GGA-PBE run on zinc-blende cadmium telluride [F-43m], ε = +1.6% along [001], all other strain components zero (remark: without LO-TO splitting) finished: highest-frequency Γ mode without LO–TO splitting = 128 cm-1 [experimental value: unstrained CdTe (F-43m): highest zone-centre phonon = 141 cm⁻¹ (Raman scattering)]
BLYP run on cubic Ga3 Lu1 [Pm-3m], +4.5% [111] uniaxial strain (remark: without LO-TO splitting) finished: highest-frequency Γ mode without LO–TO splitting = 172 cm-1